Computed values

When PdP3 (Im-3) is calculated with phonons alone in r2SCAN, at 300 K, the conduction-electron mean free path at room temperature calculated with r2SCAN plus any correction for spin-orbit interaction is 3.3 nm and the phonon contribution to the electrical resistivity at room temperature is 92.11 micro-ohm cm. We ran phonons alone in r2SCAN, at 300 K on LaNi2AsN (Cmcm) and found that its conduction-electron mean free path at room temperature calculated with r2SCAN plus any correction for spin-orbit interaction is 4.3 nm and its phonon contribution to the electrical resistivity at room temperature is 38.25 micro-ohm cm. Experiment gives LaNi2AsN (Cmcm) a resistivity of 350 μΩ cm (polycrystal, 295 K, DC resistivity).